HSE gives Al₃Ga₂N₃As₂ (C2, #5) a calculated band gap of 2.0 eV.
r²SCAN+D3(BJ) gives LiH3Si2O6 (Fdd2) a calculated band gap of 6.1 eV.
PBE0@PBE gives MgBeSe₂ (112̄0) (P3m1, #156) (7.8 Å slab) a calculated band gap of 4.7 eV.
HSEsol gives Cs₂ThCl₆ (111) (Fm3̄m, #225) (18.5 Å slab) a calculated band gap of 6.5 eV.
LAK gives Na₃Cu₃P₂Se₈ (P1, #1) a calculated band gap of 1.5 eV.
HSE12 predicts that the (110) surface of Tl2ZrBr6 (C2/m) (11.9 Å film) (remark: doubtful: the cells may differ in a second way, such as a distortion that only some of them made, so their differences needn't come from the stated change) has a calculated band gap of 4.1 eV.
HSE12s gives zircon GdVO₄ (100) (10.8 Å slab) a calculated band gap of 4.5 eV.
GGA-PBEsol predicts that TaNbWMo (110) (P4mm, #99) (11.3 Å slab) has a calculated band gap of 0.0 eV.
r²SCAN gives Ru₄RhAl₅ (P4/m, #83) a calculated band gap of 0.0 eV.
HSE06+D3 predicts that a freestanding sheet of PdP₂S₆ (C2, #5) (3-layer stack) has a calculated band gap of 1.4 eV.
HSE gives Nb3V2Tl (Cmmm) a calculated band gap of 0.0 eV.
HSE gives the (101) surface of CsRu2As2 (I4/mmm) (11.6 Å film) a calculated band gap of 0.0 eV.
HSE predicts that LaPtPdIn (112̄0) (P6̄m2, #187) (6.9 Å slab) has a calculated band gap of 0.0 eV.
rev-vdW-DF2 predicts that Sc₆AsS₅ (010) (C2/m, #12) (16.5 Å slab) has a calculated band gap of 0.0 eV.
HSE gives TiMo₃ (110) (Fm3̄m, #225) (11.0 Å slab) a calculated band gap of 0.0 eV.
HSE predicts that LiSnBr₃ (R3c, #161) has a calculated band gap of 3.5 eV.
HISS gives CdHgS₂ (P4̄m2, #115) a calculated band gap of 1.6 eV.
HSE gives Pb₄SnSe₄Te (010) (Cm, #8) (6.5 Å slab) a calculated band gap of 1.0 eV. In the lab, bulk Pb4SnSe4Te (alloy, Fm-3m) shows a band gap of 0.14 eV (300 K, handbook value).
GW (G0W0@PBE) gives Li₂O (110) (Fm3̄m, #225) (11.3 Å slab) (remark: doubtful) a calculated band gap of 5.8 eV. Experiment gives bulk Li2O (Fm-3m) a band gap of 8.0 eV.
HSE gives MgCdS₂ (Pmc2₁, #26) a calculated band gap of 3.2 eV.
GGA-PBEsol predicts that TiFeIrIn (F4̄3m, #216) has a calculated band gap of 0.0 eV.
HISS gives the (101) surface of Tl2PtCl4Br2 (I4/mmm) (5.7 Å film) a calculated band gap of 3.3 eV.
HSE12s gives the (11-20) surface of Pd2TeSe6 (P-31m) (6.7 Å film) a calculated band gap of 0.7 eV.
GGA-PBEsol gives BaYIn₂ (P4/mmm, #123) a calculated band gap of 0.0 eV.